HSE06 predicts that a (100)-oriented surface of Cu2GeS2Te (Imm2, orthorhombic) (7.8 Å film) has an E_vac − E_VBM of 5.60 eV.
LDA predicts that the (11-20) surface of RbLiPbCl6 (P312) (6.6 Å film) has an E_vac − E_VBM of 7.32 eV.
r2SCAN predicts that a (11-20)-oriented surface of RuTlF6 (R-3m, rhombohedral) (11.6 Å film) has an E_vac − E_VBM of 8.30 eV.
r2SCAN+SOC gives the (001) surface of CaZnSn (Pnma) (4.0 Å film) an E_vac − E_VBM of 2.89 eV.
HSE12 predicts that the (0001) surface of Bi2S3 (R-3c) (12.4 Å film) has an E_vac − E_VBM of 5.34 eV.
PBEsol gives the (001) surface of KZrF5 (Immm) (9.1 Å film) an E_vac − E_VBM of 9.48 eV.
sX-LDA gives the (010) surface of Ga3AlBAs5 (Cm) (7.7 Å film) an E_vac − E_VBM of 5.57 eV.
HSE12+SOC gives a (010)-oriented surface of SrInClBr2 (P21/m, monoclinic) (11.8 Å film) an E_vac − E_VBM of 6.33 eV.
PBEsol predicts that a (11-20)-oriented surface of NaHS (R3m, rhombohedral) (15.5 Å film) has an E_vac − E_VBM of 5.44 eV.
When ZrSe2 (P-3m1) is measured, the ionisation energy is 6.12 eV (single crystal, (001) face, photoemission). PBEsol predicts that a (100)-oriented surface of ZrSe2 (Pca21, orthorhombic) (10.0 Å film) has an E_vac − E_VBM of 4.11 eV.
LDA predicts that a two-dimensional crystal of WMo3Se4Te4 (Cm, monoclinic) (3 layers) (remark: doubtful) has an E_vac − E_VBM of 5.72 eV.
PBEsol gives the (100) surface of Cs2PbF2Cl2 (I4/mmm) (9.7 Å film) an E_vac − E_VBM of 5.36 eV.